Simulation summary

HSE06 predicts that ordered InP$_{0.4}$As$_{0.6}$ (I-4m2) (+0.8% biaxial strain in the (110) plane) has a calculated band gap of 0.68 eV. Measurements on InP0.4As0.6 (alloy, F-43m) find a band gap of 0.79 eV (film, 77 K, photoluminescence).
HSE06@PBE predicts that a sheet of Hg$_{6}$TeS$_{3}$Se$_{2}$ (+2.4% biaxial strain in its plane) has a calculated band gap of 1.06 eV.
WC gives YTiAu6 (Pmm2) a calculated band gap of 0.00 eV.
HSE06 gives NbCo$_{2}$Cu (I4/mmm) (on the lattice of MoCo2Cu) a calculated band gap of 0.00 eV.
PBEsol predicts that Nb$_{4}$Co$_{4}$SiGe$_{3}$ (P-43m) (on the lattice of V4Co4SiGe3) has a calculated band gap of 1.01 eV.
BEEF-vdW gives Ta$_{6}$FeAlGa (P-6) (-0.5% uniaxial strain along [0001]) a calculated band gap of 0.00 eV.
DD-r2SCANH gives CFN (Pmmn) (at 1.5 GPa) a calculated band gap of 10.25 eV.
HSE06 predicts that YAu4Ga (Cmmm) has a calculated band gap of 0.00 eV.